Calculations on B1 InP with PBEsol yield a calculated energy gap of 0.00 eV. As measured, InP (zincblende, F-43m) has a band gap of 1.34 eV (300 K, direct).
With PBEsol, we obtain for HfTa₂N₃ (No. 164) a V/N of 10.7 A^3/atom.
With PBE, we obtain for EuZn₂Sb₂ (No. 164) (at 6 GPa) (remark: doubtful) an average DOS within approximately ±0.2 eV of the Fermi level of 0.383 states/eV per atom and a spin polarization ratio near the Fermi energy of 77.07 %.
Calculations on ZrNBr (Pmmn) with PBE+D3(BJ) yield a V/N of 21.4 A^3/atom. Experimentally, it has a volume of 21.37 Å³/atom (diffraction).
With LDA, we obtain for GeBi₂Ga₂Te₇ (No. 164) (on the lattice of GeBi2Sb2Te7) an average DOS within approximately ±0.4 eV of the Fermi level of 0.381 states/eV per atom.
Calculations on W₂MoSi₆ (No. 21) with HSE06 yield a calculated energy gap of 0.37 eV.
Calculations on AgCu2Sn (F-43m) (at 16 GPa) with PBE yield an average DOS within approximately ±0.2 eV of the Fermi level of 0.196 states/eV per atom and an average band velocity magnitude at EF of 13.28 10⁵ m/s.
With SevenNet-l3i5 (machine-learned potential), we obtain for Mo (Fm-3m) a V/N of 16.1 A^3/atom. Experiment gives Mo (Im-3m) a volume of 15.58 Å³/atom (diffraction).
Calculations on tetragonal perovskite SrRuO₃ (No. 140) (+3% uniaxial strain along [110]) with PBE yield a mean transverse strain ε_trans of -0.732 %.
Calculations on CsTlCl₃ (No. 225) (+2% uniaxial strain along [111]) with r2SCAN yield a V/N of 35.0 A^3/atom.
Calculations on Ag₂InSn (No. 65) (+2% biaxial strain in the (010) plane) with PBE (remark: doubtful) yield an average DOS within approximately ±0.2 eV of the Fermi level of 0.355 states/eV per atom.
With PBE, we obtain for Mn2CoAgSb2 (R3m) a V/N of 19.1 A^3/atom.
With MACE-MPA-0+D3(BJ) (machine-learned potential), we obtain for TiCO₄ (No. 186) a lowest Γ-point phonon frequency excluding acoustic modes (imaginary reported as negative) of -125.8 cm-1.
Calculations on Pb3CdSn2Te6 (Amm2) (-3% biaxial strain in the (100) plane, other dimensions held) with PBE yield a strain energy of 24.78 meV atom⁻¹ and an average in-plane stress (tensile positive) of -4.104 GPa.
Calculations on CuAu-type NiPt with BLYP yield a stiffness matrix element C12 of 135.8 GPa, a stiffness matrix element C13 of 174.6 GPa, a stiffness matrix element C33 of 250.8 GPa, a stiffness matrix element C44 of 113.2 GPa, a largest local magnetic moment (spin contribution) of 0.766 Bohr magnetons and a Hill-averaged Poisson ratio of 0.329. As measured, Ni0.5Pt0.5 (alloy, Fm-3m) has an ordered moment of 0.28 μB (for Ni, magnetic diffuse neutron scattering).
With PBEsol, we obtain for ScGaAlN₃ (No. 107) (-3% biaxial strain in the (001) plane, other dimensions held) an average nearest-neighbour interatomic distance of 2.020 angstrom, a shortest bond length from Sc to its first coordination sphere of 2.092 angstrom and a first-shell Sc bond distance (max.) of 2.183 angstrom.
With r2SCAN+rVV10, we obtain for L10 MnGa (P4/mmm) a ΔEf of -0.24 eV per atom.
With PBE, we obtain for WRh (No. 123) a ΔEf of -0.16 eV per atom.
Calculations on Ga₅AlSb₆ (No. 156) with HSE06 yield a calculated energy gap of 0.93 eV.
With PET-OMat-S (machine-learned potential), we obtain for W₂MoTaS₈ (No. 187) (remark: doubtful: it includes the strain energy of another functional's geometry) a ΔEf of -0.86 eV per atom.
With LDA, we obtain for Cd4HgTe5 (Imm2) a ΔEf of -0.32 eV per atom.
With PBEsol, we obtain for YRu3Si2 (P6/mmm) (+3% biaxial strain in the (10-10) plane) (remark: doubtful) an average DOS within approximately ±0.2 eV of the Fermi level of 0.892 states/eV per atom.
With MACE-MPA-0 (machine-learned potential), we obtain for CuMnP (P4/nmm) (+1.2% uniaxial strain along [100]) a strain energy of 0.256 meV atom⁻¹ and a uniaxial normal stress (compression negative) of 0.601 GPa.
Calculations on InGaAlP3 (P3m1) with RPBE yield an average electron effective mass of 0.11 m_e.
With PBE, we obtain for Ge3C2Si (P63/mmc) an average DOS within approximately ±0.4 eV of the Fermi level of 0.272 states/eV per atom.
Calculations on cubic perovskite SrSnO₃ (at 7.5 GPa) with rigid-ion Morse (force field) yield a V/N of 12.9 A^3/atom. As measured, SrSnO3 (Pnma) at ambient pressure has a volume of 13.13 Å³/atom (diffraction).
With CHGNet 0.3.0 (machine-learned potential), we obtain for BaMnWSiO₆ (No. 216) (remark: without LO-TO splitting) a maximum zone-center phonon frequency (no LO-TO splitting) of 825 cm-1.
With LDA, we obtain for PbTiO3 (I4/mcm) a V/N of 11.8 A^3/atom. Experiment gives PbTiO3 (P4mm) a volume of 12.63 Å³/atom (diffraction).
With PBE, we obtain for Mg₂SnSiO₆ (No. 146) (+1.2% uniaxial strain along [0001]) a lattice parameter a of 5.077 angstrom, a length of lattice vector c of 13.95 angstrom, a D_calc of 4.662 g/cm3, an average nearest-neighbour interatomic distance of 1.901 angstrom, a shortest bond length from Sn to its first coordination sphere of 2.042 angstrom and a first-shell Sn bond distance (max.) of 2.136 angstrom.
Calculations on BaHgTe₂ (No. 166) with PBEsol yield a V/N of 34.6 A^3/atom.
Calculations on Ba2Mg2FeF10 (C2/m) with PBE+U yield a ΔEf of -3.74 eV per atom.
With PBEsol+D3, we obtain for SiGe3O8 (Immm) (-1% biaxial strain in the (001) plane) a V/N of 8.9 A^3/atom.